{"compound": "Cd4 S5 Zn1", "space_group": "No. 36", "method": "r2SCAN+rVV10", "volume [Å³/atom]": 23.8}
{"compound": "Cu2B2Se3S", "space_group": "C2", "method": "r2SCAN+rVV10", "volume [Å³/atom]": 16.0}
{"compound": "Rb1 S4 Y3", "space_group": "No. 166", "method": "DFT-r2SCAN", "volume [Å³/atom]": 24.0}
{"compound": "NaCl-type gadolinium bismuthide", "method": "DFT-r2SCAN", "volume [Å³/atom]": 32.5}
{"compound": "Co7 Ta6", "space_group": "No. 166", "method": "DFT-r2SCAN", "volume [Å³/atom]": 13.7}
{"compound": "Hg1 S3 Sn1", "space_group": "No. 20", "method": "DFT-r2SCAN", "volume [Å³/atom]": 27.3}
{"compound": "Al1 Ge1 Te3", "space_group": "No. 148", "method": "r2SCAN+rVV10", "volume [Å³/atom]": 29.5}
{"compound": "Rb3NaTe2", "space_group": "Ibam", "method": "DFT-HSE06", "volume [Å³/atom]": 44.8}
{"compound": "S6 Sc1 Y3", "space_group": "No. 58", "method": "DFT-r2SCAN", "volume [Å³/atom]": 21.0}
{"compound": "Ca1 Ir2 O9 Sr3", "space_group": "No. 164", "method": "DFT-r2SCAN", "volume [Å³/atom]": 13.3, "lab value": "Ca1 Ir2 O9 Sr3 (P21/c): volume = 13.20 Å³/atom (300 K, diffraction)"}
{"compound": "chalcopyrite CuBSe2", "space_group": "I-42d", "method": "DFT-HSE06", "volume [Å³/atom]": 17.0}
{"compound": "Ba3Mo2O7", "space_group": "I4/mmm", "method": "DFT-r2SCAN", "volume [Å³/atom]": 14.8}
{"compound": "Mg4GeSi", "space_group": "R-3m", "method": "DFT-r2SCAN", "volume [Å³/atom]": 21.4}
{"compound": "B2 O6 Pb1 Ti1", "space_group": "No. 148", "method": "DFT-r2SCAN", "volume [Å³/atom]": 11.4}
{"compound": "Ga1 N1 Ti1 V1", "space_group": "No. 186", "method": "DFT-PBEsol", "volume [Å³/atom]": 12.0}
{"compound": "Mg2 Sc2 Ti1", "space_group": "No. 139", "method": "DFT-r2SCAN", "volume [Å³/atom]": 22.3}
{"compound": "arsenopyrite-type RhP2", "space_group": "P21/c", "method": "DFT-r2SCAN", "volume [Å³/atom]": 15.1}
{"compound": "Se2 Te1", "space_group": "No. 5", "method": "rev-vdW-DF2", "volume [Å³/atom]": 27.5}
{"compound": "Mg3 O4 Zn1", "space_group": "No. 221", "method": "r2SCAN+rVV10", "volume [Å³/atom]": 9.3}
{"compound": "Bi3 Ga3 Y10", "space_group": "No. 189", "method": "DFT-r2SCAN", "volume [Å³/atom]": 27.9}
{"compound": "CrVMoO7", "space_group": "P-1", "method": "r2SCAN+U", "volume [Å³/atom]": 14.0, "lab value": "volume = 13.91 Å³/atom (153 K, diffraction)"}
{"compound": "Au1 O1 Sc3", "space_group": "No. 140", "method": "DFT-r2SCAN", "volume [Å³/atom]": 16.6}
{"compound": "lithium oxide", "space_group": "No. 225", "method": "r2SCANh", "volume [Å³/atom]": 7.9, "lab value": "volume = 8.18 Å³/atom (diffraction)"}
{"compound": "Ca3MgTe4", "space_group": "Cmmm", "method": "HSEsol", "volume [Å³/atom]": 30.0}